DFT results

Rh3Sn (space group Pm-3m), no spin | r²SCAN | volume: 15.1 A^3/atom
Hf5ZrOs4 (space group P4/mmm) | r²SCAN | volume: 18.1 A^3/atom
Co4RuGa (space group C2/m), (310) surface | r²SCAN | surface energy σ: 1.97 J m⁻²
Au2SnSe3 (space group Cc) | HSE | computed E_g: 1.44 eV
Mg2CdZnO4 (space group Pmn21) | r²SCAN | total magnetic moment per atom: 0.00 μB per atom
TiNbC2 (space group R-3m), dilute Sn solute | r²SCAN | solution energy of Sn relative to its pure element: 4.43 eV | Sn dissolution enthalpy under solute-saturated conditions: 4.43 eV | ΔV per Sn atom: 3.5 Å^3
PtICl (space group R-3m) | r²SCAN+rVV10 | total magnetic moment per atom: 0.00 μB per atom
TiBe16Ge15As32 (space group P-4) | r²SCANh | computed E_g: 1.23 eV
K2Sb4O11 (space group C2/m) | HSE | computed minimum vertical gap between the valence and conduction bands: 3.93 eV
ferroelectric orthorhombic HfO2, (110) facet | r²SCAN | surface energy σ: 1.76 J m⁻²
BaPd3Cu2 (space group P6/mmm) | r²SCAN | volume: 18.1 A^3/atom
Y8Sc18GaN27 (space group P3m1), (11-20) facet | r²SCAN | surface energy σ: 2.48 J m⁻²
LaRhO3 (space group Pnma), (100) surface | r²SCAN | E_vac − E_VBM: 4.33 eV
rhombohedral GaF3 | r²SCAN+U | volume: 11.5 A^3/atom; vs expt.: volume 11.77 Å³/atom (293 K, diffraction)
La2GeSe (space group P4/mmm) | r²SCAN+rVV10 | volume: 29.3 A^3/atom
CaTaO2N (space group Pnma) | HSE | computed E_g: 1.85 eV; vs expt.: optical gap 2.4 eV (perovskite, powder, from absorption onset wavelength, diffuse reflectance)